Simulation summary

According to GGA-PBEsol, BaCdC$_2$O$_6$ (space group R$\bar{3}$m) has a harmonic average of the effective mass of holes over crystal directions of 1.912 m_0, a modulus of rigidity (Hill average) of 22.19 GPa, a polycrystalline Young's modulus (Hill) of 60.48 GPa, a C$_{11}$ of 139.8 GPa and a C$_{12}$ of 61.93 GPa.
At the GGA-PBE level, CsKTeCl$_6$ (space group F$\bar{4}$3m) (ε_[110] = +1%, uniaxial) shows a density of 2.876 g/cm³, an average distance from each atom to its closest neighbor of 2.820 Å, a shortest Cl–neighbor distance in the first coordination shell of 2.561 Å, a distance from Cl to its farthest first-shell neighbor of 2.563 Å and a mean transverse strain ε$_{trans}$ of -0.281 %.
At the GGA-PBE level, CSi$_5$N$_8$ (space group I$\bar{4}$) shows a calculated electronic band gap of 2.3 eV.
According to PET-MAD-S 1.6 (machine-learned potential), Li6SiWTe8 (space group P-42m) (+1.6% biaxial strain in the (001) plane, other dimensions held) has an energy difference ΔE with respect to the unstrained lattice of 0.980 meV/atom and an average in-plane stress (σ$_{xx}$ + σ$_{yy}$)/2 (tensile > 0) of 0.270 GPa.
According to GGA-PBEsol, InGaSe$_2$ (space group I222) (remark: doubtful: the gap is so narrow that the bands may be crossed or inverted) has a calculated electronic band gap of 0.0 eV.
According to rigid-ion Morse (force field), TiSiO$_4$ (titanium orthosilicate) (space group P$\bar{6}$m2) (ε_[1$\bar{1}$00] = +3%, uniaxial) (remark: without LO-TO splitting) has an ω$_{max}$(Γ) of 1052 cm⁻¹.
According to PBE+D3(BJ), BAlN2 (space group P-4m2) has a cell volume per atom of 8 Å3/atom.
According to rSCAN, rock-salt sodium bromide (space group Fm$\bar{3}$m) (external pressure of 6 GPa) has a CBM effective mass of 0.30 m_0.
According to PET-OMat-S+D3(BJ) (machine-learned potential), Li$_8$HfO$_6$ (space group R$\bar{3}$) (remark: without LO-TO splitting) has an ω$_{max}$(Γ) of 703 cm⁻¹.
At the AM05 level, ThAl (space group Cmcm) (ε_[100] = +2.4%, uniaxial) shows a cell volume per atom of 26 Å3/atom.
According to DFT-LDA, GeSSe (space group P3m1) has a lowest Γ-point phonon frequency excluding acoustic modes (imaginary reported as negative) of 145.8 cm⁻¹.
At the GW (G₀W₀@PBE) level, AlGaN$_2$ (space group P$\bar{6}$m2) shows a calculated direct gap E$_g$,dir of 3.067 eV.
According to r2SCAN meta-GGA, TiS2 (space group P-3m1) (+1.5% biaxial strain in the (0001) plane) (remark: doubtful) has a density of states within about 0.2 eV of the Fermi energy of 0.071 states/eV per atom.
According to PET-OMat-S (machine-learned potential), TiCrN2 (space group P-3m1) has a modulus of rigidity (Hill average) of 137.2 GPa, a polycrystalline Young's modulus (Hill) of 342.1 GPa, a C$_{11}$ of 425.3 GPa, a C$_{12}$ of 134.2 GPa, a C$_{13}$ of 145.8 GPa and a C$_{33}$ of 336.5 GPa.
At the BLYP level, InGa3P2As2 (space group Pmm2) (+0.5% biaxial strain in the (001) plane) shows a CBM effective mass of 0.05 m_0.
At the GGA-PBE level, W$_2$SiN (space group P4/mmm) shows a calculated electronic band gap of 0.0 eV.
At the GGA-PBEsol level, SnZr$_2$GeO$_8$ (space group Pmm2) shows a density of 6.348 g/cm³, an average distance from each atom to its closest neighbor of 2.003 Å, a cell length a of 3.487 Å, a unit-cell edge length b of 3.534 Å, a cell parameter along the c axis of 10.65 Å and an average nearest-neighbor distance at the 4-coordinate Sn site of 2.020 Å.
At the GGA-PBEsol level, KYAg$_{10}$ (space group P6/mmm) (ε_[1$\bar{1}$00] = +1.6%, uniaxial) shows a cell length a of 5.585 Å, a cell parameter along the c axis of 9.130 Å, a density of 8.217 g/cm³, an average distance from each atom to its closest neighbor of 2.838 Å, a shortest K–neighbor distance in the first coordination shell of 3.192 Å and a distance from K to its farthest first-shell neighbor of 3.622 Å.
According to GFN1-xTB (tight binding), In$_2$Ga$_2$AlN$_5$ (space group Imm2) ((001)-plane biaxial strain: -1%) has an energy difference ΔE with respect to the unstrained lattice of 1.070 meV/atom and an average in-plane stress (σ$_{xx}$ + σ$_{yy}$)/2 (tensile > 0) of -1.206 GPa.
According to PET-OMAD-S (machine-learned potential), wurtzite gallium bismuthide has a modulus of rigidity (Hill average) of 17.14 GPa, a polycrystalline Young's modulus (Hill) of 44.80 GPa, a C$_{11}$ of 63.27 GPa, a C$_{12}$ of 31.19 GPa, a C$_{13}$ of 20.77 GPa and a C$_{33}$ of 75.44 GPa.
According to PW91, W$_2$Ti$_2$C$_3$Si (space group P$\bar{3}$m1) (+3.6% shear, axes [11$\bar{2}$0] and [1$\bar{1}$00]) has a density of states within about 0.4 eV of the Fermi energy of 0.397 states/eV per atom.
At the DFT-LDA level, AuO$_2$ (gold dioxide) (space group Fmmm) ((001)-plane biaxial strain: -1.5%) shows a density of states within about 0.2 eV of the Fermi energy of 0.877 states/eV per atom, an average v$_F$ of 2.311 10⁵ m/s, an energy difference ΔE with respect to the unstrained lattice of 4.078 meV/atom and an average in-plane stress (σ$_{xx}$ + σ$_{yy}$)/2 (tensile > 0) of -3.225 GPa.
According to RPBE, KLaTi$_2$O$_6$ (space group Amm2) (+1% (001) biaxial strain, out-of-plane dimension fixed) has a calculated electronic band gap of 2.3 eV.
At the GGA-PBE level, FeMn$_2$Sn (space group Fm$\bar{3}$m) shows a density of states within about 0.2 eV of the Fermi energy of 0.539 states/eV per atom, an average v$_F$ of 3.882 10⁵ m/s, a spin polarization P close to the Fermi level of 17.72 % and a maximum site-projected spin moment of 2.935 μ_B.
According to SevenNet-l3i5 (machine-learned potential), Mn3Ni3Sn2 (space group Amm2) (-2.4% biaxial strain in the (001) plane) has a cell volume per atom of 13 Å3/atom.
According to r2SCAN meta-GGA, LiBPbO4 (space group I-4) has a harmonic average of the effective mass of holes over crystal directions of 2.555 m_0.
At the GGA-PBEsol level, rock-salt titanium mononitride ((001)-plane biaxial strain: +1.5%) (remark: without LO-TO splitting) shows an ω$_{max}$(Γ) of 552 cm⁻¹.
At the AM05 level, FeAs (iron arsenide) (space group P6$_3$/mmc) (initial structure: P63/mmc) shows a calculated electronic band gap of 0.0 eV. Experiment gives FeAs (Pnma) a band gap of 0 eV (metallic, no gap).
At the GGA-PBE level, H$_2$CdSnO$_4$ (space group Pm) (remark: doubtful: it includes the strain energy of another functional's geometry) shows an E$_f$ of -1.2 eV per atom.
At the HSE06@PBE level, BaSrHfZrO$_6$ (space group P2/m) (external pressure of 2 GPa) shows a calculated direct gap E$_g$,dir of 5.404 eV.
At the PET-MAD-S 1.6+D3(BJ) (machine-learned potential) level, BiSb$_3$Se$_3$Te$_3$ (space group R3m) (remark: without LO-TO splitting) shows an ω$_{max}$(Γ) of 194 cm⁻¹.
According to GW (G₀W₀@PBEsol), rock-salt rubidium fluoride has a calculated electronic band gap of 9.1 eV. Experiment gives it a band gap of 10.3 eV (NaCl structure).